AM05 gives CsGdCdSe3 (Cmcm) a formation enthalpy of -1.37 eV per atom. As measured, LuNi (Pnma) has a formation enthalpy of -95 kJ/mol (give or take 0.023, by high-temperature direct synthesis calorimetry). vdW-DF3-opt2 gives LuNi (Pnma) a formation enthalpy of -0.52 eV per atom. revPBE gives 7M weberite calcium pyrotantalate a formation enthalpy of -2.88 eV per atom. AM05 gives anduoite (ruthenium diarsenide) a formation enthalpy of -0.42 eV per atom. In the lab, YAlO3 (Pnma) shows a formation enthalpy of -1813.4 kJ/mol (perovskite, 298 K). DFT (PBEsol) gives orthorhombic yttrium monoaluminate a formation enthalpy of -3.43 eV per atom. As measured, Cu2Mg (Fd-3m) has a formation enthalpy of -35 kJ/mol, or -0.121 eV/atom (C15). RPBE gives C15 Cu2Mg a formation enthalpy of -0.15 eV per atom. r2SCAN0 gives orthorhombic NbCuCs2Se4 (Fddd, no. 70) a formation enthalpy of -1.26 eV per atom. When PrH2 (Fm-3m) is measured, the formation enthalpy is -200 kJ/mol (single crystal, 298 K). MS2 predicts that PrH2 (Fm-3m) has a formation enthalpy of -0.72 eV per atom. In the lab, Li2WO4 (R-3) shows a formation enthalpy of -1603 kJ/mol, or -2.373 eV/atom. BEEF-vdW gives phenacite-type dilithium tungstate a formation enthalpy of -2.35 eV per atom. In the lab, CoCl2 (R-3m) shows a formation enthalpy of -313 kJ/mol (298 K, assessed thermochemical data). r2SCAN+D3 predicts that CdCl2-type CoCl2 (R-3m) (remark: D3 may have made this false) has a formation enthalpy of -1.06 eV per atom. When Li2O (Fm-3m) is measured, the formation enthalpy is -598 kJ/mol (298 K, Kubaschewski thermochemical tables). vdW-DF2 predicts that antifluorite dilithium oxide has a formation enthalpy of -2.19 eV per atom. r2SCAN+D3 gives FeTe2O5Br (P21/c) a formation enthalpy of -1.17 eV per atom. PBE+D3 gives Li2ZrF6 (P-31m) a formation enthalpy of -3.45 eV per atom. BEEF-vdW gives ScAg2 (I4/mmm) a formation enthalpy of -0.27 eV per atom. As measured, Mn2SiO4 (Pnma) has a formation enthalpy of -1730.5 kJ/mol (298 K). r2SCAN+D3 gives orthorhombic Mn2SiO4 (dimanganese silicate) (Pnma, no. 62) (remark: D3 may have made this false) a formation enthalpy of -2.47 eV per atom. When CaNb2O6 (Pbcn) is measured, the formation enthalpy is -2664 kJ/mol (powder, 298.15 K). BEEF-vdW, with its ensemble's spread predicts that columbite calcium metaniobate has a formation enthalpy of -2.90 eV per atom.